With HSE06 hybrid DFT, we obtain for NiWO4 (nickel tungstate) (P2/c, No. 13) (all spins aligned parallel) a maximum site-projected spin moment of 1.698 Bohr magnetons. In the lab, NiWO4 (P2/c) shows an ordered moment of 2.25 μB (for Ni, by neutron diffraction, on a single crystal).

Calculations on Ru7Al3 (C2/m) (on the lattice of Ru7Ga3) with HSE12s yield a computed band gap of 0.00 eV.

Calculations on CdAg3 (P6_3/mmc, No. 194) with r2SCAN meta-GGA yield an enthalpy of formation of -0.04 eV atom⁻¹.

With DFT-LDA, we obtain for TiNi2Al (P4/mmm, No. 123) (remark: without LO-TO splitting) a maximum zone-center phonon frequency (no LO-TO splitting) of 369 1/cm.

Calculations on Pd7Al (P-1, No. 2) with DFT (PBEsol) yield a DOS within ~0.2 eV of EF of 1.217 states/eV per atom.

Calculations on InCr4NiSe8 (F-43m) with vdW-DF2 (remark: doubtful: the cell isn't fully relaxed) yield a total magnetic moment per atom of 0.93 μ_B/atom.

With PET-OMAD-S (machine-learned potential), we obtain for LaInGa (P6_3/mmc, No. 194) a bulk modulus B0 of 54 GPa.

With r2SCAN meta-GGA, we obtain for IrSiP (Pmn2_1, No. 31) ((010) in-plane biaxial strain of -0.75%) a strain energy Es of 2.072 meV atom⁻¹ and an average of the two in-plane principal stresses (tension taken as positive) of -2.877 GPa.

Calculations on Zr4S4Se3Te (P3m1) with rev-vdW-DF2 yield a V/N of 24.4 Å3/atom.

Calculations on KCO2H (Cmcm, No. 63) ((100) in-plane biaxial strain of +1%) with AM05 yield an effective mass of electrons of 2.09 m0.

With vdW-DF-C09, we obtain for CaAg2Si2 (I4/mmm, No. 139) ((100) in-plane biaxial strain of -1.2%) a V/N of 18.6 Å3/atom.

Calculations on Pb5CdSeTe5 (P3m1, No. 156) with GFN1-xTB (tight binding) yield a V/N of 29.3 Å3/atom.

With MS1, we obtain for ScMnSe3 (Pnma, No. 62) a total magnetic moment per atom of 0.80 μ_B/atom.

Calculations on Bi4S3Te3 (Cm, No. 8) ((0001) in-plane biaxial strain of +1.5%) with r2SCAN+D3(BJ) yield a direction-averaged hole mass mh (harmonic mean) of 1.332 m0, a strain energy Es of 3.554 meV atom⁻¹ and an average of the two in-plane principal stresses (tension taken as positive) of 1.249 GPa.

With mBJ, we obtain for Pb2ScBiO6 (R-3) (-0.75% uniaxial strain along [0001]) an effective mass of electrons of 0.56 m0.

With PET-OMat-S (machine-learned potential), we obtain for CoAg7 (Fm-3m, No. 225) (keeping the CoPd7 lattice) a bulk modulus B0 of 186 GPa.